Calculated properties

crystal; space group; case; method; remark; result; observed
B2 TiRu; Pm-3m; -2.4% biaxial strain in the (001) plane; PBE; -; wavenumber of the lowest-lying optical phonon at the Brillouin zone centre (negative if imaginary) 233.4 cm⁻¹; -
cubic zirconium oxide sulfide; -; -; PBEsol; -; formation energy from the elements -2.62 eV/atom; -
TiWSi4; Amm2; -; PBE; -; formation energy from the elements -0.22 eV/atom; -
MgAl3; Cmmm; (001) biaxial strain, ε = -1.5%; PBE+D4; -; computed E_gap 0.00 eV; -
WTiO4; I-4m2; -; PBE; -; D(E) averaged from about 0.2 eV below to about 0.2 eV above E_F 0.334 states/eV per atom; -
Cd3GaC; Pm-3m; -; LDA; -; wavenumber of the lowest-lying optical phonon at the Brillouin zone centre (negative if imaginary) -31.67 cm⁻¹; -
MgIrAs2; R3m; pressurized to 6 GPa; PBE; -; volumetric strain -7.053 %; -
Na2ReMoO6; R-3; -; MACE-MPA-0 (machine-learned potential); -; elastic stiffness constant C44 32.46 GPa; -
AgCoVO4; Pnma; -; PBE+U; -; net magnetization 0.43 μB/atom; -
Sn2Ge3Si3; Cm; uniaxially strained by +2.4% along [100]; GFN1-xTB (tight binding); -; "strain energy per atom 4.241 meV/atom; uniaxial stress (tension positive) 2.254 GPa"; -
carborundum; P63/mmc; uniaxially strained by -1% along [11-20]; PBE; -; atomic volume 8.4 Å^3/atom; unstrained SiC (27-layer polytype, R3m): volume = 10.34 Å³/atom (diffraction)
Cd2Zn3S4Se; R3m; pressurized to 1.5 GPa; WC; -; computed lowest direct band-gap energy E_dir 1.422 eV; -
Na6ZnSb2; C2/m; -; PET-MAD-S 1.6 (machine-learned potential); -; formation energy from the elements -0.36 eV/atom; -
InAl3Sb2As2; C2; -; PBEsol; -; CBM effective mass 0.08 m_0; -
Sn6S; P-31c; (0001) biaxial strain, ε = -0.5%; GFN1-xTB (tight binding); -; atomic volume 19.8 Å^3/atom; -
HfTi2; C2/m; -; LDA; -; computed E_gap 0.00 eV; -
NbNiAl2; I-4m2; -; revTPSS; -; atomic volume 14.5 Å^3/atom; -
silver sulfobromide; R3; -; MS2; doubtful: it includes the strain energy of another functional's geometry; formation energy from the elements -0.09 eV/atom; -
CuBr-IV; P4/nmm; -; HSE06; -; computed lowest direct band-gap energy E_dir 1.653 eV; CuBr (F-43m): band gap = 3.08 eV
ReRu; P3m1; -; RPBE; doubtful: it includes the strain energy of another functional's geometry; formation energy from the elements -0.03 eV/atom; -
SrCdSn2O6; R3; -; MACE-MPA-0 (machine-learned potential); -; formation energy from the elements -1.98 eV/atom; -
Ge3Sn2SiN8; Pm; uniaxially strained by +3% along [100]; r2SCAN; -; computed E_gap 1.74 eV; -
Ba2MnHgS4; P4/mmm; magnetic moments reversed on every other (100) plane; HSE03; -; computed E_gap 0.00 eV; -
FePtNi2; R-3m; uniaxially strained by -0.5% along [0001]; PBEsol; -; ⟨ε_⊥⟩ 0.136 %; -
ScAlN2; C2/m; (010) biaxial strain, ε = +1.6%; PBEsol; -; static dielectric constant ε_0 54.2; -
GaAlAsSb; Pmm2; -2% uniaxial strain along [100]; mBJ; -; computed E_gap 0.59 eV; -
Cr3FeSi4; R3; -; MACE-MPA-0 (machine-learned potential); without LO-TO splitting; highest phonon wavenumber at q = 0 (without LO–TO splitting) 429 cm⁻¹; -
NaLaHf2O6; Cmmm; -; MACE-MPA-0 (machine-learned potential); -; incompressibility 159 GPa; -
Ag2Mg2CO; R3m; (0001) biaxial strain, ε = +0.8%; PBEsol; -; strain perpendicular to the (0001) plane -0.721 %; -
BaCaCr2O6; P4/mmm; magnetic moments reversed on every other (001) plane; PBEsol; -; "lattice constant a 3.807 Å; cell length c 7.618 Å; theoretical density 5.676 g/cm^3; average nearest-neighbor distance ⟨d_NN⟩ 2.040 Å"; -
GeSiO4; Cmmm; uniaxially strained by -0.75% along [100]; PET-MAD-S 1.6+D3(BJ) (machine-learned potential); -; "strain energy per atom 0.758 meV/atom; uniaxial stress (tension positive) -3.895 GPa"; -
ScB6N7; Fmm2; -; PBE+D3(BJ); -; computed E_gap 1.74 eV; -